TaC (space group P-62m) by PBEsol → formation energy -0.15 eV/atom [measured: TaC (NaCl type, Fm-3m): formation enthalpy = -34.2 kcal/mol (298 K)]
VWSi (space group F$\bar{4}$3m) by PBE (remark: doubtful: it includes the strain energy of another functional's geometry) → formation energy 0.56 eV/atom
TaWN (space group P3m1) by vdW-DF-cx → formation energy -0.59 eV/atom
TaAl (space group P4/mmm) by optB88-vdW → formation energy -0.23 eV/atom [measured: TaAl (phase not stated): formation enthalpy = -19.2 kcal/mol, or -0.416 eV/atom (298 K)]
LiAlSi (space group F$\bar{4}$3m) by PBEsol → formation energy -0.21 eV/atom
SrCAs$_2$ (space group R$\bar{3}$m) by rev-vdW-DF2 → formation energy 0.22 eV/atom
NbMoRuC (space group P$\bar{6}$m2) by PET-MAD-S 1.6 (machine-learned potential) → formation energy -0.20 eV/atom
TiNbCo$_6$ (space group P$\bar{6}$m2) by PBEsol → formation energy -0.24 eV/atom
BaCd$_2$Sb$_2$ (space group P$\bar{3}$m1) by PET-OMAD-S (machine-learned potential) → formation energy -0.53 eV/atom
L21 HfRh$_2$In by LDA → formation energy -0.79 eV/atom
TaNb$_3$Ru$_4$Sb$_4$ (space group P$\bar{4}$3m) by PBEsol → formation energy -0.40 eV/atom
InAlSb$_2$ (space group R3m) by r2SCAN (remark: doubtful: it includes the strain energy of another functional's geometry) → formation energy -0.23 eV/atom
Mo3Al (space group Immm) by PET-OMat-S (machine-learned potential) → formation energy -0.10 eV/atom
RbW$_3$ (space group Fm$\bar{3}$m) by PET-OMAD-S (machine-learned potential) → formation energy 1.99 eV/atom
In$_2$GaP$_3$ (space group I$\bar{4}$m2) by PBE+D3 → formation energy -0.31 eV/atom
B$_4$PAsSb$_2$ (space group I$\bar{4}$2m) by PBEsol → formation energy 0.16 eV/atom
GeSiC$_2$ (space group P$\bar{4}$m2) by PBE → formation energy 0.11 eV/atom
BaAu$_2$S$_2$ (space group I4/mmm) by PBEsol → formation energy -0.68 eV/atom
ScGaAl2N4 (space group R3m) by PBEsol → formation energy -1.21 eV/atom
HfZrN$_2$ (space group P4/mmm) by PBE → formation energy -1.76 eV/atom
AlB2-type HfB$_2$ by PBE → formation energy -1.01 eV/atom [measured: formation enthalpy = -323.3 kJ/mol (298 K, Langmuir evaporation near 2600 K)]
InGa$_2$Sb$_3$ (space group I$\bar{4}$m2) by PET-OMAD-S (machine-learned potential) → formation energy -0.10 eV/atom
SiC (space group P3m1) by PBEsol → formation energy -0.27 eV/atom [measured: SiC (β, cubic, F-43m): formation enthalpy = -65.3 kJ/mol (298 K)]
RbLuTe$_2$ (space group R$\bar{3}$m) by LDA (remark: doubtful: it includes the strain energy of another functional's geometry) → formation energy -1.32 eV/atom